First-principles data

CdMg2BeTe4 (space group Cm); PET-OMAD-S (machine-learned potential); incompressibility: 40 GPa
Au2NaKS2 (space group Amm2); HSE; incompressibility: 12 GPa
MgCa2S3 (space group Immm); PET-OMAD-S (machine-learned potential); incompressibility: 62 GPa
Ti6PdCu (space group Pm-3); PET-OMAD-S (machine-learned potential); incompressibility: 123 GPa
CuIrLa (space group Imma); MACE-MPA-0 (machine-learned potential); incompressibility: 113 GPa
ordered Mg0.2Hg0.8S (space group I-4m2); PET-MAD-S 1.6 (machine-learned potential); incompressibility: 55 GPa
PbSn2SiO8 (space group C2/m); r²SCAN; incompressibility: 201 GPa
InCuS2 (space group R3m); PET-OMAD-S (machine-learned potential); incompressibility: 67 GPa; vs measured: InCuS2 (I-42d): bulk modulus 75 GPa
Ga2In2PSb3 (space group R3m); MACE-MPA-0 (machine-learned potential); incompressibility: 48 GPa
HfMg2O4 (space group C2/m); r²SCAN; incompressibility: 148 GPa
PbAlO3 (space group P-31m); GGA-PBEsol; incompressibility: 80 GPa
Nb2Ca2O7 (space group C2/m); PET-OMAD-S (machine-learned potential); incompressibility: 91 GPa
Zn3PtSc3Si2 (space group P-62m); GGA-PBEsol; incompressibility: 116 GPa
Sc3Zn2Cd (space group P4/mmm); GGA-PBEsol; incompressibility: 80 GPa
AlScCu2O4 (space group R-3m), superlattice with a 1 + 1 repeat; GGA-PBEsol; incompressibility: 160 GPa
Zn4Au5Ag (space group C2/m); r²SCAN; incompressibility: 126 GPa
ZnNaP (space group P6_3/mmc); PET-OMat-S (machine-learned potential); incompressibility: 40 GPa
ordered YGa0.5Al0.5 (space group P4/mmm); GGA-PBEsol; incompressibility: 70 GPa
AlGa3N3Sb (space group Cm); PET-MAD-S 1.6 (machine-learned potential); incompressibility: 127 GPa
AlPt5 (space group P-62m); HSE; incompressibility: 251 GPa
Ni7Rh (space group Fm-3m); GGA-PBEsol; incompressibility: 232 GPa
zinc-blende CdSe; PET-OMAD-S (machine-learned potential); incompressibility: 51 GPa; vs measured: CdSe (P63mc): bulk modulus 53 GPa
Ni2CoPt6Cd3 (space group C2/m); r²SCAN; incompressibility: 186 GPa
ZnLi2BrCl3 (space group Cm); PET-OMAD-S+D3(BJ) (machine-learned potential); incompressibility: 20 GPa